Computed values

## tetragonal CoCsF<sub>4</sub> in P4/mmm
PBE results
volume: 17.3 Å³ per atom
lab value: CoCsF4 (I-4c2): volume = 16.57 Å³/atom (diffraction)

## TlSnS2 in R-3m
r2SCAN results
volume: 24.8 Å³ per atom

## Sr2CoTcO6 in C2/m
r2SCAN+U results
volume: 12.2 Å³ per atom

## hexagonal Rh<sub>6</sub>CaAs<sub>4</sub> in P-6m2
PBE results
volume: 15.8 Å³ per atom
lab value: volume = 15.33 Å³/atom (diffraction)

## orthorhombic CaKBr<sub>3</sub> in Pnma
r2SCAN+rVV10 results
volume: 32.4 Å³ per atom

## hexagonal Bi<sub>5</sub>Pb<sub>3</sub>Zr<sub>10</sub> in P-62m
r2SCAN results
volume: 23.6 Å³ per atom

## rhombohedral Sn<sub>2</sub>SrSb<sub>2</sub> in R-3m
r2SCAN results
volume: 32.8 Å³ per atom

## cubic AlCa<sub>2</sub>SbO<sub>6</sub> in Fm-3m
PBE results
volume: 11.6 Å³ per atom

## Na4Ti3O8 in F222
r2SCAN results
volume: 11.0 Å³ per atom

## Nb4NiP in I422
r2SCAN results
volume: 15.6 Å³ per atom

## monoclinic PtNiCs<sub>4</sub>As<sub>4</sub> in C2/m
r2SCAN results
volume: 33.3 Å³ per atom

## tetragonal Cu<sub>2</sub>MgY<sub>2</sub> in P4/mbm
PBE results
volume: 21.8 Å³ per atom
lab value: volume = 21.76 Å³/atom (diffraction)

## monoclinic SnTl<sub>4</sub>SBr<sub>4</sub> in Pm
r2SCAN+rVV10 results
volume: 31.5 Å³ per atom

## plumboselite (Pb<sub>3</sub>O<sub>5</sub>Se)
r2SCAN+rVV10 results
volume: 17.9 Å³ per atom
lab value: volume = 17.99 Å³/atom (296 K, diffraction)

## tetragonal Co<sub>2</sub>FeWH in P4/mmm
r2SCAN results
volume: 9.5 Å³ per atom

## rhombohedral Cd<sub>4</sub>RbAs<sub>3</sub> in R-3m
r2SCAN results
volume: 27.3 Å³ per atom
lab value: volume = 26.70 Å³/atom (200 K, diffraction)

## CaFe2O4 in Cmc21
HSE06 results
volume: 13.4 Å³ per atom

## K2NiSb2 in Cmmm
r2SCAN results
volume: 30.1 Å³ per atom

## orthorhombic GaPt<sub>3</sub>BaLi in Amm2
r2SCAN results
volume: 18.8 Å³ per atom

## tetragonal Rh<sub>2</sub>UGe<sub>2</sub> in P4/nmm
r2SCAN results
volume: 17.8 Å³ per atom

## Ba3NiFe2O9 in P63mc
r2SCAN results
volume: 12.5 Å³ per atom

## orthorhombic ThN<sub>2</sub>Br<sub>2</sub> in Immm
rev-vdW-DF2 results
volume: 25.0 Å³ per atom

## rhombohedral NiPb<sub>2</sub>SrO<sub>6</sub> in R3
r2SCAN+U results
volume: 13.6 Å³ per atom

## tetragonal PdMgNa<sub>2</sub>H<sub>4</sub> in P4/mmm
r2SCANh results
volume: 12.5 Å³ per atom

## orthorhombic W<sub>3</sub>ScB<sub>4</sub> in Pmm2
r2SCAN results
volume: 10.8 Å³ per atom

## cubic IrLa<sub>3</sub>I<sub>3</sub> in I4<sub>1</sub>32
r2SCAN+rVV10 results
volume: 35.4 Å³ per atom

## rhombohedral Ti<sub>2</sub>ScNaO<sub>6</sub> in R-3
r2SCAN results
volume: 11.4 Å³ per atom

## monoclinic HfMgAg<sub>2</sub>O<sub>4</sub> in C2/m
PBE results
volume: 14.0 Å³ per atom

## monoclinic CaSrNCl in P2<sub>1</sub>/m
r2SCAN+rVV10 results
volume: 20.7 Å³ per atom

## rhombohedral Tl<sub>3</sub>OI in R-3m
r2SCAN+rVV10 results
volume: 28.9 Å³ per atom

## tetragonal InAgTe<sub>2</sub> in P-4m2
HSE06 results
volume: 34.1 Å³ per atom
lab value: InAgTe2 (I-42d): volume = 33.02 Å³/atom (diffraction)

## hexagonal Ca<sub>2</sub>Cl<sub>3</sub> in P6<sub>3</sub>mc
r2SCAN+rVV10 results
volume: 24.3 Å³ per atom